Simulation summary

MnGe4Se2Te3 (I4mm), -1% uniaxial strain along [001] by PBE (remark: doubtful) → electronic density of states near the Fermi level (within about 0.2 eV) 0.078 states/eV per atom, spin polarization P close to the Fermi level 30.68 %, E_strained − E_unstrained 0.652 meV atom⁻¹
Ir-Co-Ni compound IrCo2Ni (P-6m2) by WC → electronic density of states near the Fermi level (within about 0.2 eV) 1.156 states/eV per atom, average electron speed at the Fermi level 2.903 10⁵ m/s, spin polarization P close to the Fermi level -32.84 %, maximum site-projected spin moment 1.839 Bohr magnetons
indium gallium aluminum phosphide In3Ga2AlP6 (P3m1), +2.4% biaxial strain in the (0001) plane by SCAN → theoretical band gap 0.93 eV
TaNb3Co12 (Pmm2) by SevenNet-0 (machine-learned potential) → V/N 12.1 Å³/atom
W3GeSi5 (Cm) by SevenNet-l3i5 (machine-learned potential) → heat of formation -0.28 eV atom⁻¹
lithium magnesium indium oxide LiMg6InO8 (P4/mmm), +1.5% biaxial strain in the (110) plane, other dimensions held by PBE (remark: doubtful) → hole effective mass (harmonic mean over directions) 1.488 m0
Sr2HfTiO6 (P4/mmm), at 10 GPa by PBEsol (remark: doubtful) → hole effective mass (harmonic mean over directions) 1.174 m0
tungsten chromium boride WCrB8 (C2/m), -1.5% biaxial strain in the (100) plane by PET-OMat-S (machine-learned potential) → V/N 7.9 Å³/atom
Al5P3As2 (R3m), on the lattice of Ga5P3As2 by r2SCAN → me* 0.33 m0
Si6CGe5 (P3m1), at 4 GPa by GFN1-xTB (tight binding) → theoretical band gap 0.00 eV
calcium lead hafnium oxide CaPbHf2O6 (Amm2) by PBEsol → heat of formation -3.05 eV atom⁻¹
LaLuAl2O6 (I-42m), +1.2% uniaxial strain along [001] by PET-OMAD-S (machine-learned potential) → V/N 10.5 Å³/atom
europium ruthenium germanide EuRu2Ge2 (I4/mmm) by PBE (remark: doubtful) → electronic density of states near the Fermi level (within about 0.2 eV) 1.194 states/eV per atom, spin polarization P close to the Fermi level 53.94 %
TiGeSe4 (P2/m) by rVV10 → theoretical density 5.144 g/cc, average nearest-neighbor distance 2.593 Å, length of lattice vector a 5.962 Å, unit-cell edge length b 3.582 Å, c lattice constant 6.597 Å, angle between the a and c axes of the conventional cell 90.25 degrees
hafnium zirconate (P21/c) by PBE → theoretical Eg^dir 3.783 eV
potassium lithium manganese sulfide KLiMnS2 (I-4m2) by PET-OMat-S (machine-learned potential) (remark: not the ground state) → heat of formation -1.06 eV atom⁻¹
Mg-Cd compound Mg2Cd (Cmcm) by PBE → longest Mg bond length in the first coordination shell 3.256 Å
dicobalt boride (I4/mcm) by LDA → V/N 8.1 Å³/atom [experimental value: volume = 8.85 Å³/atom (diffraction)]
Mn2Se3O9 (P63/m) by r2SCAN → maximum site-projected spin moment 3.930 Bohr magnetons
magnesium zinc oxide Mg4Zn3O7 (R-3m), R-3m order with 43% unlike pairs by PBE → V/N 9.8 Å³/atom
NbSeTe, atomically thin sheet by PBEsol → heat of formation -0.61 eV atom⁻¹
Li5PS4Cl2 (Amm2), -0.75% uniaxial strain along [010] by PBE → me* 1.24 m0
PtAgSn2 (P-3m1) by PET-OMat-S (machine-learned potential) → heat of formation -0.28 eV atom⁻¹
tantalum niobium carbide TaNbC2 (P-6m2) by PET-MAD-S 1.6 (machine-learned potential) → V/N 13.1 Å³/atom